Simulation summary

## AlInAsN (space group Pmm2), -1.5% (001) biaxial strain
PET-OMAD-S (machine-learned potential) results
remark: doubtful: it relaxed to a cell whose proportions differ from the given one's by over 8%
E_strained − E_unstrained: 2.888 meV/atom
average in-plane stress (tensile positive): -1.670 GPa

## NiLa2SiO6 (space group P4/mmm)
DFT-PBEsol results
remark: not the ground state; without LO-TO splitting
maximum zone-center phonon frequency (no LO-TO splitting): 798 cm⁻¹

## In3As2Sb (space group Imm2)
DFT-PBEsol results
E_f: -0.2 eV per atom

## Hf3S4Se2 (space group P-3m1), +1% biaxial strain in the (0001) plane
DFT-HSE06 results
calculated energy gap: 1.0 eV

## Au2Cu (space group P-3m1), -0.75% biaxial strain in the (0001) plane
SevenNet-l3i5 (machine-learned potential) results
E_strained − E_unstrained: 0.870 meV/atom
average in-plane stress (tensile positive): -1.122 GPa

## ZnPbTe2 (space group P-4m2)
PBE+D3(BJ) results
min. optical phonon freq. at Γ (imag. as negative): 24.96 cm⁻¹

## TlTi5S8 (space group C2/m), +1.2% biaxial strain in the (001) plane
DFT-r2SCAN results
E_strained − E_unstrained: 1.355 meV/atom
average in-plane stress (tensile positive): 1.201 GPa

## MoWO6 (space group Pmm2), +2% (010) biaxial strain
HSE06@PBE results
calculated energy gap: 1.8 eV

## V2S3Se (space group P-6m2), P-6m2 ordered phase, 20% dissimilar pairs
DFT-r2SCAN results
remark: doubtful: it includes the strain energy of another functional's geometry
energy relative to the P3m1 ordering: -0.854 meV/atom

## manganese bromide (space group C2/m), -0.8% (001) biaxial strain
MS2 results
net magnetization: 0.0 μB/atom

## MgCu (space group Pm-3m), +0.75% [001]/[110] shear strain
DFT-r2SCAN results
remark: without LO-TO splitting
maximum zone-center phonon frequency (no LO-TO splitting): 245 cm⁻¹

## NiCdAu3Se4 (space group P-43m), same cell size and shape as Ag3CdNiSe4
DFT-PBE results
net magnetization: 0.1 μB/atom

## cubic perovskite lead metastannate
DFT-PBE results
cell volume per atom: 14 Å³ per atom
experiment: PbSnO3 (Fd-3m): volume 15.39 Å³/atom (diffraction)

## AgNbS3 (space group R-3), R3 order with 38% unlike pairs
MACE-MPA-0 (machine-learned potential) results
largest normal-mode wavenumber at the simulation cell's Brillouin-zone center: 393.7 cm⁻¹
energy relative to the R3c ordering: -56.20 meV/atom

## CoWGe (space group P-62m), -2% (10-10) biaxial strain
DFT-PBEsol results
N(E) within ~0.2 eV of EF: 1.226 states/eV per atom
largest atomic spin magnetic moment: 0.000 μ_B
average in-plane stress (tensile positive): -6.657 GPa

## BiSbSe3, two-dimensional crystal
PBE0@PBE results
remark: doubtful
ionisation energy: 6.4 eV

## ZrO2 (space group P42/nmc), -1.5% uniaxial strain along [001]
PET-OMat-S (machine-learned potential) results
min. optical phonon freq. at Γ (imag. as negative): 99.53 cm⁻¹

## NbTaSe8 (space group P422), -2.25% (001) biaxial strain
DFT-PBE results
a: 5.853 Å
lattice parameter c: 6.507 Å
theoretical density: 6.747 g/cm^3
mean NN distance: 2.563 Å
shortest Ta–neighbor distance in the first coordination shell: 2.678 Å
largest Ta–ligand distance in the first coordination shell: 2.678 Å

## MoNbN2 (space group P-3m1)
DFT-PBEsol results
a: 2.869 Å
lattice parameter c: 5.715 Å
theoretical density: 8.841 g/cm^3
mean NN distance: 2.178 Å
shortest Mo–neighbor distance in the first coordination shell: 2.169 Å
largest Mo–ligand distance in the first coordination shell: 2.169 Å

## TaGe (space group P63/mmc)
DFT-PBE results
theoretical density: 12.36 g/cm^3
mean NN distance: 2.728 Å
a: 3.086 Å
lattice parameter c: 8.263 Å
⟨d⟩ from the Ta site to its 6 NNs: 2.728 Å

## MoNiSr2S6 (space group Fm-3m)
RPBE results
N(E) within ~0.2 eV of EF: 0.686 states/eV per atom

## LiNa7B4O10 (space group P1), -1% (001) biaxial strain
DFT-PBE results
a: 6.373 Å
cell length b: 6.458 Å
lattice parameter c: 6.769 Å
theoretical density: 2.447 g/cm^3
mean NN distance: 1.705 Å
shortest Li–neighbor distance in the first coordination shell: 2.005 Å

## monoclinic hafnia, uniaxially strained by +2% along [010], zero transverse strain
HSE06@PBE results
calculated smallest valence-to-conduction band gap at the same k-point: 5.895 eV
experiment: unstrained HfO2 (monoclinic, P21/c): smallest direct gap 5.61 eV (powder, 300 K, diffuse reflectance)

## Ni5CuPtMn (space group Pmmm)
DFT-PBEsol results
cell volume per atom: 11 Å³ per atom